Simulation summary

1. Ni2PtFe [#166], -1% uniaxial strain along [0001]: EAM (force field) cell volume per atom 12 Å3/atom
2. cubic perovskite AlYO3 [#221], at 5 GPa: DFT-LDA cell volume per atom 10 Å3/atom; vs lab value: AlYO3 (P63/mmc) at ambient pressure: volume 12.34 Å³/atom (diffraction)
3. MgGeN2 [#156]: vdW-DF-C09 frequency of the lowest Γ-point optical mode (negative values denote imaginary frequencies) 150.1 cm-1
4. TiAs [P63/mmc], -2% biaxial strain in the (0001) plane: DFT-LDA theoretical VBM–CBM gap 0.0 eV
5. Sc2YN3 [Immm]: DFT (PBE) cell volume per atom 13 Å3/atom
6. MnNbP [#62], -3% uniaxial strain along [010], other dimensions held: DFT (PBE) average DOS within approximately ±0.4 eV of the Fermi level 0.768 states/eV per atom, spin polarization around the Fermi energy -41.73 %, maximum local spin moment 1.157 μ_B, uniaxial normal stress (compression negative) -9.438 GPa; vs lab value: unstrained MnNbP (orthorhombic Pnma): ordered moment 1.2 μB (for Mn, earlier magnetic structure determination)
7. SbAuS3 [#161], at 0.5 GPa: DFT-LDA cell volume per atom 22 Å3/atom
8. Zr2Si3C5 [#156]: BLYP theoretical smallest direct gap 0.973 eV
9. FeLaO3 [#62], +1.5% biaxial strain in the (010) plane: DFT (PBEsol) (remark: doubtful) strain energy Es 4.880 meV per atom
10. TaHfC2 [#166]: DFT (PBEsol) (remark: doubtful) lattice constant c 15.72 Å
11. SnMg2GeO6 [#146]: RPBE harmonic average of the effective mass of holes over crystal directions 2.320 mₑ
12. PtSnS2Se2 [#6], -1.2% uniaxial strain along [010]: PBE+D3(BJ) strain energy Es 1.149 meV per atom, uniaxial normal stress (compression negative) -1.439 GPa
13. Ca3ZrCAs2 [P-6m2]: MACE-MPA-0 (machine-learned potential) cell volume per atom 26 Å3/atom
14. SiSe2 [C2]: HSE06@PBE theoretical smallest direct gap 2.520 eV
15. MgS [#156], +1% biaxial strain in the (0001) plane: PET-OMat-S+D3(BJ) (machine-learned potential) cell volume per atom 22 Å3/atom; vs lab value: unstrained MgS (Fm-3m): volume 17.61 Å³/atom (diffraction)
16. Sr2ZrSnO6 [P4/mbm]: rigid-ion Morse (force field) maximum zone-centre vibrational frequency of the computational cell 925.8 cm-1, E − E(I4/m ordering) 0.856 meV per atom
17. GaAlIn2P3As [#8]: r2SCAN+D3(BJ)-ATM theoretical smallest direct gap 1.344 eV
18. CuO [P63/mmc], at 0.5 GPa: PBE+D3(BJ) relative volume variation -1.337 %
19. TaWSe4 [#164]: rVV10 formation energy per atom -0.6 eV atom⁻¹
20. trigonal Te [P3121]: DFT (PBEsol) bulk modulus B0 38 GPa; vs lab value: bulk modulus 23 GPa (measurement temperature between 1 and 300 K)
21. zinc blende SiGe [#216]: Tersoff (force field) modulus of rigidity (Hill average) 56.96 GPa, E_VRH 140.1 GPa, total energy with respect to the Pmma structure 1.65 meV per atom, Poisson's ratio (Voigt–Reuss–Hill average) 0.230, empirically predicted hardness HV 8.601 GPa, vL (polycrystal) 6.424 km s⁻¹
22. RuZrCa2O6 [#12]: SevenNet-0 (machine-learned potential) cell volume per atom 13 Å3/atom
23. Cd2SeTe [P3m1], +2.25% biaxial strain in the (0001) plane: PBE+D3 (remark: without LO-TO splitting) top zone-centre optical mode 171 cm-1
24. SnSb2O6 [#146], +1% uniaxial strain along [11-20]: DFT-LDA theoretical smallest direct gap 1.891 eV
25. Ba2TiSnO6 [P4/mmm], -1.5% biaxial strain in the (110) plane: PET-MAD-S 1.6+D3(BJ) (machine-learned potential) cell volume per atom 13 Å3/atom
26. Cd4ZnTe5 [R3m]: PET-MAD-S 1.6 (machine-learned potential) bulk modulus B0 39 GPa
27. Co3YB4O12 [#155]: PBE+U cell volume per atom 9 Å3/atom
28. ZnCd2MgSe4 [#44]: PET-OMat-S (machine-learned potential) formation energy per atom -0.8 eV atom⁻¹
29. Sr2HfTiO6 [P4/mmm], -1% uniaxial strain along [100]: r2SCAN meta-GGA electron effective mass m* 0.71 mₑ
30. Fe2BiLaO6 [#146], -1.6% biaxial strain in the (0001) plane: DFT (PBEsol) (remark: doubtful: the cells may be in different spin or electronic states, so their differences needn't come from the stated change) cell volume per atom 11 Å3/atom
31. Zr2SiGeO8 [Pmmm], -0.5% biaxial strain in the (010) plane: DFT (PBEsol) a 3.007 Å, lattice parameter b 6.522 Å, lattice constant c 6.605 Å, ρ 5.271 g/cm3, mean nearest-neighbour distance 1.917 Å, shortest Zr–neighbor distance in the first coordination shell 1.993 Å
32. SeO2 [#92]: DFT (PBE) (remark: doubtful) theoretical VBM–CBM gap 2.4 eV